Simulation summary

With DFT-PBEsol, we obtain for tetragonal BaNi2As2 (+3% uniaxial strain along [001]) a cell parameter along the c axis of 12.11 angstrom, a volumetric mass density of 6.935 g/cc, an average nearest-neighbor distance ⟨d_NN⟩ of 2.537 angstrom, a d_min(Ni–first shell) of 2.328 angstrom, a longest Ni–X distance (X = first-shell neighbor) of 2.328 angstrom and a mean ε_trans of -1.237 %. In experiments on unstrained BaNi2As2 (ThCr2Si2-type tetragonal, I4/mmm), a = 4.147, c = 11.619 Å (300 K).
Calculations on Os (space group P63/mmc) (-1% uniaxial strain along [11-20]) with PET-OMat-S (machine-learned potential) yield an average volume per atom of 14 Å³ per atom. When unstrained Os (P63/mmc) is measured, the volume is 13.99 Å³/atom (diffraction).
With DFT-r2SCAN, we obtain for trigonal HfZrS4 (space group #164) (at 1 GPa) a calculated band-gap energy of 0.8 eV.
Calculations on tetragonal HZO (HfZrO4) (space group #88) with DFT-PBE yield an average volume per atom of 11 Å³ per atom.
With DFT-PBEsol, we obtain for triclinic Sn2Si7C (space group #1) (-1.2% biaxial strain in the (001) plane) (remark: doubtful: it relaxed to a cell whose proportions differ from the given one's by over 8%) a calculated band-gap energy of 0.0 eV.
With DFT-r2SCAN, we obtain for orthorhombic NbTi2Al6 (space group #21) an electronic density of states near the Fermi level (within about 0.2 eV) of 0.984 states/eV per atom.
Calculations on Sr2HfTiO6 (space group Pmm2) with DFT-PBEsol (remark: doubtful) yield an electron effective mass of 1.65 m0.
With DFT-PBEsol, we obtain for Si5Ge2CSn2 (space group Imm2) (at 6 GPa) a longest Ge–X distance (X = first-shell neighbor) of 2.382 angstrom and a volumetric strain of -6.117 %.